Calculated properties

Zn3SnCd6S2Te8 (P1)
functional: HSE
volume: 31.8 Å³ per atom

La5ZnPb3 (No. 193), (0001) in-plane biaxial strain of -1.6%
functional: r²SCAN
volume: 31.9 Å³ per atom

CeCu2Pb2 (No. 139)
functional: HSE
volume: 23.2 Å³ per atom

C15 NbCo2 (No. 227), ε_[001] = -3%, uniaxial
functional: r²SCAN
volume: 12.2 Å³ per atom
measured: unstrained NbCo2 (Fd-3m): volume 12.95 Å³/atom (diffraction)